Simulation summary

BaMgGe [P4/nmm, #129] was studied in MACE-MPA-0 (machine-learned potential), where its volume equals 29 Å³/atom. Measurements on BaMgGe (P4/nmm) find a volume of 28.42 Å³/atom (diffraction).
The (110) surface of rock-salt TaC [Fm-3m] (6.3 Å film) was studied in DFT-PBE, where its work function equals 4.2 eV. In the lab, TaC (Fm-3m) shows a work function of 3.7 eV (vacuum work function).
Within DFT-PBEsol, a (010) slab of Fe$_3$CoPdNi [Amm2, #38] (7.4 Å thick film) is found to have a density of states within about 0.2 eV of the Fermi level of 1.093 states/eV per atom, a spin polarisation near the Fermi level of -70.87 % and a largest spin moment on one atom of 2.995 μB.
Within DFT-r2SCAN, chalcopyrite cadmium silicon diarsenide is found to have a shear modulus (Hill average) of 34.72 GPa, a Young's modulus (Hill average) of 89.06 GPa, an elastic constant C11 of 104.9 GPa, an elastic constant C12 of 49.34 GPa, an elastic constant C13 of 54.68 GPa and an elastic constant C33 of 88.64 GPa.
Within DFT-r2SCAN, CsAuI$_2$Cl [I4/mmm, #139] (remark: doubtful: it includes the strain energy of another functional's geometry) is found to have a formation energy of -1.1 eV/atom.
Within DFT (LDA), Hf3SnZr4S16 [C2/m] (remark: doubtful: it includes the strain energy of another functional's geometry) is found to have a formation energy of -1.5 eV/atom.
Within PBEsol+D3(BJ), a neutral vacant cesium site (VCs) in CsKHCl [P4mm, #99] (32-atom supercell, referenced to the pure elements) (remark: doubtful: it includes the strain energy of another functional's geometry) is found to have a formation energy of 3.6 eV.
Within DFT-PBE, a (101) slab of ZnIn$_2$ [I4/mcm, #140] (6.3 Å thick film) (remark: doubtful: it includes the strain energy of another functional's geometry) is found to have a surface energy of 0.4 J/m2.
A neutral vacant nitrogen site (VN) (site 2 of 6) in YScIn$_2$Al$_2$N$_6$ [P3m1, #156] (36-atom supercell, referenced to the pure elements) was studied in DFT-PBEsol, where its formation energy equals 2.7 eV.
LiSbSe$_2$ [P4/nmm, #129] was studied in PBE+D3(BJ), where its lattice constant a equals 3.983 Å, its lattice constant c equals 11.60 Å, its density equals 5.173 g/cm³, its mean distance to the nearest neighbour equals 2.675 Å and its mean spacing of the layers equals 11.60 Å.
NbW [Cmmm, #65] was studied in BLYP, where its density of states within about 0.2 eV of the Fermi level equals 0.596 states/eV per atom and its mean Fermi velocity equals 7.932 10⁵ m/s.
Within DFT-HSE06, PbCdSeTe [R3m, #160] is found to have a computed band gap of 0.6 eV.